G0W0 from r²SCAN run on Mg2W3O8 in P63mc finished: computed smallest vertical QP gap minus fundamental QP gap (G₀W₀ without e–h interaction) = 0.04 eV
r2SCAN run on YTaRu4Sn2 in I41/amd, temperature: 300 finished: four-phonon scattering fraction for heat-carrying modes at 300 K from the Boltzmann transport equation with r2SCAN = 5.0 %, cutoff MFP giving half of the total lattice thermal conductivity at 300 K by the BTE with the r2SCAN meta-GGA = 35.8 nm, lattice thermal conductivity enhancement on isotopic purification at 300 K (r2SCAN) = 8.5 %
r2SCAN run on Sc4ZrP5 in P63/mmc, (10-13) surface finished: surface energy = 1.52 J/m²
r²SCAN+rVV10 run on FeSeS in No. 31 finished: crystal density = 6.24 g/cm^3, ΔE vs. competing phases = 23 meV/atom, cohesive energy of the solid = 4.00 eV/atom
r2SCAN run on intermetallic Co7Pt6 in No. 166, (20-25) surface plane finished: work function = 4.90 eV
r2SCAN run on intermetallic Sr4LaPt2 in No. 15, (111) surface plane finished: work function = 2.54 eV
r²SCAN+rVV10 run on Mo3Te2Se4 in Cm, (010) surface finished: surface energy = 1.32 J/m²
G0W0 from r²SCAN run on YTe2S in No. 63, start: r²SCAN (remark: a lower bound) finished: excited-electron lifetime at 2 eV from one-shot GW = 32.9 fs, electron λ_inel (2 eV, G₀W₀) = 16.0 nm
r²SCAN+U run on Mn2Ti3GeO12 in No. 35 finished: V/N = 9.9 Å^3/atom
r2SCAN run on intermetallic Ru2InGa4Al in No. 58, (101) surface plane (remark: may be polar) finished: surface energy = 1.44 J/m²
r²SCAN+U run on BaZrS3 in P63/mmc, (10-10) surface finished: surface energy = 0.53 J/m²
r2SCAN run on Y2VO4(AsO4) in No. 119 finished: crystal density = 4.52 g/cm^3, ΔE vs. competing phases = 0 meV/atom, cohesive energy of the solid = 6.14 eV/atom
r2SCAN run on Zr2CS MAX phase, (0001) surface plane finished: work function = 5.11 eV
r2SCAN run on palladium phosphide PdP in No. 194, (10-11) surface plane finished: surface energy = 0.64 J/m²
r²SCAN0, of the electrons alone, at long wavelengths run on sodium holmium fluoride NaHoF4 in No. 125 finished: birefringence δ = 0.050, refractive index (RI) = 1.435; vs measured: NaHoF4 (hexagonal, P-6): refractive index = 1.486 (in the basal plane)
vdW-DF3-opt2 run on alpha-As2Te3 in No. 12 finished: magnetization M = 0.00 μ_B/atom
r2SCAN run on Ba2Ca2Sb2O in No. 139 finished: high-frequency dielectric constant ε∞ (r2SCAN) = 8.00
r²SCAN+rVV10 run on platinum telluride Pt8Te in No. 139, (101) surface plane finished: work function = 5.02 eV
r2SCAN run on ZnGaAlSiAs4 in No. 82, (102) surface plane finished: surface energy = 0.80 J/m²
ensemble Monte Carlo (on r²SCAN's valleys corrected by HSE06) run on BeAlAsTe in No. 186, bands: hse06, direction: fastest, kelvin: 300, field: 100, length: 50 finished: electron drift mobility in the field direction from Monte Carlo simulation = 260 cm2/V·s
r²SCAN+rVV10 run on intermetallic CdIn in No. 166 finished: ωp,a = 9.70 eV, intraband plasma frequency for b-axis polarisation = 9.70 eV, c-axis plasma energy ħω_p = 7.65 eV, highest Drude plasma frequency along any direction = 9.70 eV
r2SCAN run on Li5SiSb4 in No. 83, (100) surface plane finished: work function = 3.87 eV
HSEsol run on Hg3Ga2S2Cl4 in No. 12 finished: formation energy from the elements = -0.82 eV/atom
HSE06+D3 run on barium silver sulfide BaAg2S2 in No. 62 finished: V/N = 22.2 Å^3/atom; vs measured: BaAg2S2 (P-3m1): volume = 23.97 Å³/atom (diffraction)
r2SCAN run on tantalum tungsten boride Ta5W4B2 in No. 127, (111) surface plane finished: surface energy = 3.29 J/m²
Boltzmann transport with scattering in proportion to the density of states (r²SCAN's bands fitted to HSE06's, with spin-orbit coupling) run on hR24-WB3, temperature: 600, bands: hse06, doping: 20 finished: thermoelectric power for 10²⁰ electrons/cm³ at 600 K assuming a relaxation time inversely proportional to the density of states = 10 μV/K, Seebeck coefficient at 600 K and a hole concentration of 10²⁰ cm⁻³ (scattering rate proportional to the DOS) = 14 μV/K
r2SCAN run on indium tin oxide In7SnO12 in No. 148 finished: G = 55 GPa, Young's modulus (Y) = 148 GPa
r²SCAN+rVV10 run on Nb7HTe2 in No. 44 finished: V/N = 18.6 Å^3/atom
r2SCAN run on intermetallic Li2Cu3Al in No. 194 finished: bulk modulus = 77 GPa
r2SCAN run on ScZr3Ru4 in Im-3m finished: crystal density = 8.78 g/cm^3, ΔE vs. competing phases = 0 meV/atom, density of states at the Fermi level = 0.26 per eV per atom
Boltzmann equation in r²SCAN+U run on LaNiO2(O2) in P-1 (remark: without scattering by spins) finished: r2SCAN+U Boltzmann-transport phonon thermal conductivity anisotropy factor (highest/lowest direction) at T = 300 K = 2.01, r2SCAN+U BTE phonon thermal conductivity κph in the direction of poorest heat conduction at 300 K = 5.09 W m⁻¹ K⁻¹, κl,avg (300 K, phonon BTE, r2SCAN+U) = 7.20 W m⁻¹ K⁻¹, orientationally averaged lattice contribution to the thermal conductivity for a crystallite size of 50 nm at 300 K (DFT+U, r2SCAN functional) = 4.5 W m⁻¹ K⁻¹
LDA run on NaLaScTaO6 in Pc finished: formation energy from the elements = -3.42 eV/atom